Calculated properties

According to r²SCAN+SOC, CsAgSe (P4/nmm) has an average volume per atom of 30.9 Å³ per atom.
According to SevenNet-l3i5 (machine-learned potential), Rb2NaLiS2 (P-4m2) has an average volume per atom of 26.5 Å³ per atom.
At the r²SCAN+D3(BJ) level, V4Se5S3 (Cm) shows a near-Fermi-level density of states (DOS, window half-width ≈ 0.4 eV) of 0.479 states/eV per atom, a spin polarization near the Fermi level of 67.26 %, a highest zone-center phonon frequency of the computed cell of 396.3 cm⁻¹, a largest local spin magnetic moment μ$_{spin}$ of 1.219 Bohr magnetons and an E$_{mix}$ (ref. VSe$_{2}$ and VS$_{2}$, both R-3m) of -4.778 meV/atom.
According to LDA, MgPtPdSi (F-43m) has a heat of formation of -0.66 eV atom⁻¹.
At the OFR2 level, HfTaW$_{2}$Si$_{2}$ (Fmm2) shows a heat of formation of -0.36 eV atom⁻¹.
At the rVV10 level, TiSn$_{3}$S$_{6}$Te$_{2}$ (P3m1) (-4.5% [11-20] uniaxial strain, lateral dimensions fixed) (remark: without LO-TO splitting) shows a highest-frequency Γ mode without LO–TO splitting of 340 cm⁻¹.
According to HSE, Au3Si (Pm-3m) has an average volume per atom of 17.0 Å³ per atom.
According to r²SCAN, CdAs$_{2}$O$_{6}$ (P-31m) has an average volume per atom of 11.1 Å³ per atom. Measurements on CdAs2O6 (P-31m) find a volume of 10.91 Å³/atom (293 K, diffraction).
According to r²SCAN, InMoO$_{4}$F (C2/m) (-3% uniaxial strain parallel to [001]) has a static dielectric constant κ of 6.1.
At the MACE-MPA-0 (machine-learned potential) level, Rb$_{2}$LaYTe$_{4}$ (P2/m) shows a bulk modulus of 24 GPa.
According to SevenNet-l3i5 (machine-learned potential), Al$_{4}$AsBi$_{3}$ (R3m) has a lowest zone-center optical phonon frequency (negative if imaginary) of 25.60 cm⁻¹.
At the HSE level, YNiAl$_{2}$ (Cmcm) shows an average volume per atom of 17.7 Å³ per atom.
According to HSE, BaSrC2O6 (P21/m) has a highest zone-center phonon frequency of the computed cell of 1559 cm⁻¹.
According to MS-B86bl, YVN$_{2}$ (P6$_{3}$/mmc) (remark: doubtful: the gap is so narrow that the bands may be crossed or inverted) has a computed smallest direct gap of 0.448 eV.
At the MS2 level, BaPtSb$_{2}$ (P2/m) shows a heat of formation of -0.81 eV atom⁻¹.
At the WC level, Y$_{4}$AuZn$_{2}$Al (R-3m) shows a near-Fermi-level density of states (DOS, window half-width ≈ 0.2 eV) of 0.744 states/eV per atom.